Formula	Symmetry	Case	Functional	Remark	Result	measured
HfNbP2	P-6m2	-	PBE	-	density of states within about 0.4 eV of the Fermi energy 0.430 states/eV per atom	-
TiNbN2	P2/m	-	r²SCAN	-	atomic volume 10.3 A^3/atom	-
MgGeN2	R3m	-	PBEsol	-	compression modulus 139 GPa	-
Cs2LiGaCl6	P4/mmm	-	SevenNet-l3i5 (machine-learned potential)	-	compression modulus 15 GPa	-
AlN	-	+1.2% axial strain in the [11-20] direction	PBE	without LO-TO splitting	maximum zone-center phonon frequency (no LO-TO splitting) 704 cm-1	AlN (F-43m): highest zone-centre phonon = 646 cm⁻¹ (film, infrared spectroscopic ellipsometry)
VN	Fm-3m	on the lattice of NbN	PBE	-	average nearest-neighbour interatomic distance 2.205 Å; ⟨dNN⟩ (V site, 6-fold coordination) 2.205 Å	-
GaBP2	R3m	keeping the AlBP2 lattice	LDA	-	compression modulus 111 GPa	-
In3SbTe6	-	atomically thin sheet, keeping the Bi3SbTe6 lattice	PBEsol	doubtful	conduction band minimum below the vacuum level 4.90 eV	-
W3Mo4	Fmmm	(001) plane strained biaxially by -1.6%	EAM (force field)	-	energy relative to the unstrained structure 13.30 meV atom⁻¹; mean in-plane stress σ∥ (positive = tensile) -8.700 GPa	-
Zr2GeO6	P-3m1	-	SevenNet-0 (machine-learned potential)	-	formation energy per atom -2.54 eV atom⁻¹	-
half-Heusler TiNiSn	F-43m	-	PBEsol	-	formation energy per atom -0.60 eV atom⁻¹	-
InGaAlP3	P3m1	+3% biaxial strain in the (0001) plane, other dimensions held	PBEsol	-	lowest optical phonon frequency at Γ (imaginary shown as negative) 61.25 cm-1	-
3C-SiC	F-43m	-	PBEsol	-	atomic volume 10.3 A^3/atom	volume = 10.35 Å³/atom (diffraction)
CoCu	Pm-3m	-	LDA	-	density of states within about 0.2 eV of the Fermi energy 0.842 states/eV per atom; Fermi-surface average of vF 3.249 10⁵ m/s; spin polarization near the Fermi level -69.52 %; largest on-site spin moment 1.425 μ_B	-
TiNbAlC	P-3m1	-1.2% axial strain in the [1-100] direction	PBEsol	-	atomic volume 14.0 A^3/atom	-
FeTi2S4	C2/m	-	PBEsol	-	density of states within about 0.2 eV of the Fermi energy 0.549 states/eV per atom	-